crystal, symmetry, system, theory, theoretical minimum direct band gap [eV], expt.
chalcopyrite AgGaSe2, -, -, HSE06@PBE, 1.258, "band gap 1.79 eV (single crystal, 80 K, optical absorption edge)"
tetragonal TiSiO4, I-4m2, [110] axis strained uniaxially by +2.4%, GW (G0W0 from PBE), 4.268, -
InAlP2, P-4m2, -, DFT-HSE06, 2.541, "Al0.5In0.5P (alloy, F-43m): smallest direct gap 2.61 eV (film, 6e+17 carriers per cm³, p-type cladding layer in laser structure, photoreflectance)"
trigonal InGaN2, P3m1, -, DFT-PBE, 0.408, "In0.5Ga0.5N (alloy, wurtzite, P63mc): band gap 1.75 eV (film, 295 K, optical absorption)"